DFT results

B6La6O18 in Pm, no. 6 by r2SCAN meta-GGA -> volume 13.1 Å³ per atom [experiment: B6La6O18 (Pnma): volume = 12.39 Å³/atom (296 K, diffraction)]
Cd2FeNbO6 in R3 by r2SCAN+U -> volume 11.8 Å³ per atom